Calculated properties

Formula  Symmetry  Case  lab value  Functional  Result
tetragonal Ta₂RuPt  I4/mmm  -  -  DFT (PBEsol)  ρ 17.43 g/cm3; average nearest-neighbor distance ⟨dNN⟩ 2.788 Å; unit-cell parameter a 4.037 Å; lattice constant c 7.694 Å; ⟨dNN⟩ (Pt site, 12-fold coordination) 2.810 Å
Hf2VCN2  P3m1  -  -  r2SCAN meta-GGA  ρ 11.35 g/cm3; average nearest-neighbor distance ⟨dNN⟩ 2.172 Å; unit-cell parameter a 3.172 Å; lattice constant c 7.526 Å; ⟨dNN⟩ (Hf site, 6-fold coordination) 2.243 Å
tetragonal GaInP₂  P4̄m2  -  -  DFT (PBEsol)  ρ 4.517 g/cm3; average nearest-neighbor distance ⟨dNN⟩ 2.433 Å; unit-cell parameter a 3.991 Å; lattice constant c 11.38 Å; ⟨dNN⟩ (In site, 4-fold coordination) 2.519 Å
rhombohedral BAlP₂  R3m  -  -  DFT (PBEsol)  ρ 2.615 g/cm3; average nearest-neighbor distance ⟨dNN⟩ 2.076 Å; unit-cell parameter a 3.505 Å; lattice constant c 17.86 Å; ⟨dNN⟩ (B site, 4-fold coordination) 2.075 Å
rhombohedral Lu₂ZrB₆  R3̄m  -  -  DFT (PBEsol)  ρ 8.808 g/cm3; average nearest-neighbor distance ⟨dNN⟩ 2.075 Å; unit-cell parameter a 5.530 Å; lattice constant c 10.81 Å; average distance from Lu to its 12 nearest neighbors 2.579 Å; average distance from Zr to its 12 nearest neighbors 2.574 Å
B2 YAu  -  -  a = 3.559 Å (diffraction)  DFT (PBEsol)  ρ 10.59 g/cm3; average nearest-neighbor distance ⟨dNN⟩ 3.076 Å; unit-cell parameter a 3.552 Å; ⟨dNN⟩ (Y site, 8-fold coordination) 3.076 Å
cubic LiI  Fm3̄m  [001] axis strained uniaxially by +1%  unstrained LiI (cubic, Fm-3m): density = 4.08 g/cm³  DFT (PBEsol)  ρ 4.303 g/cm3; average nearest-neighbor distance ⟨dNN⟩ 2.944 Å; shortest I–X distance (X in the first shell) 2.944 Å; distance from iodine to the furthest atom in its first coordination sphere 2.980 Å; mean lateral strain ε_lat -0.218 %
B2 GaRu  -  -  a = 3.01 Å (diffraction)  DFT (PBEsol)  ρ 10.62 g/cm3; average nearest-neighbor distance ⟨dNN⟩ 2.589 Å; unit-cell parameter a 2.989 Å; ⟨dNN⟩ (Ga site, 8-fold coordination) 2.589 Å
cubic WSi  Pm3̄m  -  -  DFT (PBEsol)  ρ 12.64 g/cm3; average nearest-neighbor distance ⟨dNN⟩ 2.625 Å; unit-cell parameter a 3.031 Å; ⟨dNN⟩ (Si site, 8-fold coordination) 2.625 Å
Ba-I  -  -  density = 3.62 g/cm³ (cubic), a = 5.02 Å (bcc, 298 K)  DFT (PBEsol)  ρ 3.942 g/cm3; average nearest-neighbor distance ⟨dNN⟩ 4.220 Å; unit-cell parameter a 4.873 Å; ⟨dNN⟩ (Ba site, 8-fold coordination) 4.220 Å
W2Ag  I4/mmm  -  -  DFT (PBEsol)  ρ 16.56 g/cm3; average nearest-neighbor distance ⟨dNN⟩ 2.665 Å; unit-cell parameter a 2.665 Å; lattice constant c 13.43 Å; ⟨dNN⟩ (W site, 12-fold coordination) 2.840 Å
CuAu-I GaAlAs₂  -  -  -  DFT (PBEsol)  ρ 4.486 g/cm3; average nearest-neighbor distance ⟨dNN⟩ 2.456 Å; unit-cell parameter a 4.014 Å; lattice constant c 5.664 Å; ⟨dNN⟩ (As site, 4-fold coordination) 2.456 Å